Calculated properties

According to GGA-PBEsol, TiWRuIr (space group P4mm) has an elastic tensor component C13 of 221.9 GPa, an elastic tensor component C33 of 303.9 GPa, an elastic tensor component C44 of 93.00 GPa, a Drude plasma energy ħω_p averaged over directions of 4.416 eV, a ħω_p,ab of 5.020 eV and a c-axis Drude plasma frequency of 2.849 eV.
At the LDA level, lithium yttrium telluride (LiYTe2) (space group No. 166) shows an elastic tensor component C13 of 23.28 GPa, an elastic tensor component C33 of 62.55 GPa, an elastic tensor component C44 of 20.79 GPa, an isotropic Poisson ratio (VRH) of 0.251, a longitudinal acoustic velocity (polycrystalline average) of 3.604 km/s and a polycrystalline transverse sound velocity of 2.077 km/s.
According to GGA-PBE, α-Hf has an elastic tensor component C13 of 68.65 GPa, an elastic tensor component C33 of 195.2 GPa, an elastic tensor component C44 of 54.61 GPa, an isotropic Poisson ratio (VRH) of 0.278, a longitudinal acoustic velocity (polycrystalline average) of 3.731 km/s and a polycrystalline transverse sound velocity of 2.070 km/s. In experiments on it, the C13 is 66.1 GPa (single crystal, 300 K), the C33 is 196.9 GPa (hcp, single crystal, 298 K, contains 4.1 mass% Zr), the C44 is 57.9 GPa (hcp, single crystal, 173 K, contains 4.1 mass% Zr), the Poisson's ratio is 0.26 (293 K), the longitudinal speed of sound is 3840 m/s (polycrystal) and the transverse speed of sound is 2000 m/s (hcp).
According to GGA-PBEsol, TaP (space group P-6m2) has an elastic tensor component C13 of 170.5 GPa, an elastic tensor component C33 of 447.6 GPa, an elastic tensor component C44 of 215.4 GPa, an isotropic Poisson ratio (VRH) of 0.244, a longitudinal acoustic velocity (polycrystalline average) of 5.893 km/s and a polycrystalline transverse sound velocity of 3.428 km/s.